DFT results

formula & space group & system & functional & remark & result & expt. \\
\hline
monoclinic Zr6P2O & C2/m, No. 12 & - & r²SCAN & - & ρph(300 K) along the best-conducting direction (r2SCAN, SOC-corrected where applicable) 46.86 μΩ cm & - \\
tetragonal ZnGa2GeN4 & I-42m, No. 121 & - & HSE & - & theoretical direct band gap 2.99 eV & ZnGa2GeN4 (alloy, P63mc): band gap 3.02 eV \\
Ba2CrO5 & C2/m & - & r2SCAN0 & without LO-TO splitting & highest-frequency Γ mode without LO–TO splitting 987 cm⁻¹ & - \\
PdRhO2 & R-3m & temperature: 300, mass of: Rh, mass: 58.9 & Boltzmann equation in r2SCAN, with Rh's mass set to 58.9 & - & mean phonon Γ/ω at 300 K (r2SCAN BTE, atomic mass of one species altered) 0.48 %; coherence fraction κC/(κP + κC) at 300 K from r2SCAN BTE calculations with one element's mass modified 0.09 %; r2SCAN BTE 4ph share of heat-carrying phonon scattering at T = 300 K with mass substitution on one element 12.1 %; phonon mean free path at 50% cumulative lattice thermal conductivity at 300 K (BTE, r2SCAN, one element's mass changed) 129.4 nm & - \\
tetragonal Rb4PaO5 & I4, No. 79 & (210) slab & r²SCAN & - & surface energy 0.35 J/m² & - \\
monoclinic In2Ti2O7 & C2/m, No. 12 & - & HSE & - & theoretical direct band gap 4.88 eV; theoretical SOC-corrected band gap 4.88 eV; density ρ 4.84 g/cc; ΔE vs. competing phases 16 meV atom⁻¹ & - \\
tetragonal AgAlTe2 (silver aluminum telluride) & I-42d, No. 122 & - & HSE06 with spin-orbit coupling where it matters, at 300 K & - & density of states effective mass for electrons mde with the HSE06 hybrid functional 0.15 mₑ & - \\
monoclinic ordered Sc0.125Al0.875N & Cm, No. 8 & (023) slab & r2SCAN+rVV10 & - & surface energy 2.39 J/m² & - \\